mullite-type BiMn₂O₅ by r2SCAN+U => Mn spin moment 3.31 Bohr magnetons
BaMn₂Sb₂ (space group I4/mmm) by vdW-DF2 => Mn spin moment 3.80 Bohr magnetons; vs measured: ordered moment 3.83 μB (for Mn, at 6 K, by neutron diffraction, on a single crystal)
Mn₂Al₃Si₃O₁₁(OH)₃ (space group P2₁/m) by PBE0 => Mn spin moment 4.29 Bohr magnetons
huebnerite manganese tungstate by rVV10 => Mn spin moment 3.90 Bohr magnetons; vs measured: ordered moment 4.42 μB (for Mn)
barium manganite (space group P6₃mc) by PBEsol => Mn spin moment 2.10 Bohr magnetons; vs measured: BaMnO3 (hexagonal, P63/mmc): ordered moment 3 μB (for Mn, 1.8 K)
L12 Mn₃Ir by HSE06 => Mn spin moment 4.26 Bohr magnetons; vs measured: ordered moment 2.6 μB (L12 (AuCu3 type), for Mn)
MnI2 (space group P-3m1) by r2SCAN => Mn spin moment 4.55 Bohr magnetons; vs measured: ordered moment 4.6 μB (CdI2 type, for Mn, helimagnetic phase)
h-holmium manganite by optB88-vdW (remark: 4f moments left out) => Mn spin moment 3.05 Bohr magnetons; vs measured: ordered moment 3.5 μB (hexagonal, for Mn, 4.2 K)